1. ordered Zr$_{0.5}$Ti$_{0.5}$Se$_2$ (Pmmn, #59): DFT (PBE) volume 28.7 Å³ per atom [expt.: Zr0.5Ti0.5Se2 (P2/m): volume 23.13 Å³/atom (diffraction)]
2. PbSnSeTe (P4/mmm, #123), +1.5% (001) biaxial strain: DFT (PBEsol) volume 30.9 Å³ per atom
3. Co$_3$Ni$_4$Cu$_3$ (P3m1, #156), +1% (0001) biaxial strain: EAM (force field) volume 11.5 Å³ per atom
4. Re2WTaTe8 (Pm): r2SCAN+rVV10 volume 26.3 Å³ per atom
5. tetragonal SiS$_2$ (I-42d, #122), +0.8% (001) biaxial strain: PET-OMAD-S (machine-learned potential) volume 21.9 Å³ per atom [expt.: unstrained SiS2 (I-42d): volume 21.34 Å³/atom (diffraction)]
6. NbTi3Si2Ge2 (Pmmm), at 7.5 GPa: DFT (PBE) volume 15.0 Å³ per atom
7. TiTaC$_2$ (Pmmn, #59): r2SCAN+rVV10 volume 10.6 Å³ per atom
8. ScCo6InN2 (P4/mmm): DFT (PBEsol) volume 10.9 Å³ per atom